DFT results

We ran PET-MAD-S 1.6 (machine-learned potential) on Sc2Ru3Cu3C2 (P-4m2) and found that its energy of formation is -0.09 eV/atom. In experiments on LuPO4 (I41/amd), the formation enthalpy is -1956 kJ/mol (powder, 298.15 K, oxide-melt solution calorimetry). We ran DFT-PBEsol on zircon-type lutetium phosphate (I4_1/amd, tetragonal) and found that its energy of formation is -3.19 eV/atom. We ran DFT-PBEsol on TeMoO6 (P6/mmm, hexagonal) and found that its energy of formation is -1.42 eV/atom. We ran revPBE on ordered CrHf0.5Ti0.5N2 (P2/m, monoclinic) (remark: doubtful: it includes the strain energy of another functional's geometry) and found that its energy of formation is -1.15 eV/atom. When BeZnS2 (P3m1, trigonal) is calculated with MACE-MPA-0 (machine-learned potential), the energy of formation is -0.88 eV/atom. We ran DFT-PBE on SnGeSi4 (P3m1) and found that its energy of formation is 0.11 eV/atom. When beta-NbRu is calculated with PBE+SOC, the energy of formation is -0.13 eV/atom. When CuZnSi2O6 (R3, rhombohedral) is calculated with DFT-PBEsol, the energy of formation is -2.05 eV/atom.